Computed values

Formula; Space group; System; Theory; Volume [Å³/atom]; experimental value
SnSi5C6; P3m1, no. 156; -; r2SCAN meta-GGA; 11.2; -
RuMoTaW; P4mm, no. 99; -; MS0; 15.6; -
strontium gallate (SrGa2O4); C2, no. 5; -; GGA-PBEsol; 14.4; SrGa2O4 (P21/c): volume = 14.42 Å³/atom (diffraction)
I2Br; C2; +3% uniaxial strain along [010]; rVV10; 39.5; -